First-principles data

La2ZnIrO6 in P21/c, at 2.5 GPa; PBEsol; density of states within about 0.4 eV of the Fermi level 0.529 states/eV per atom; spin polarisation near the Fermi level -28.92 %; largest spin moment on one atom 0.512 μB [experimental value: La2ZnIrO6 (monoclinic double perovskite, P21/c) at ambient pressure: ordered moment = 0.87 μB (for Ir, 1.8 K, neutron powder diffraction)]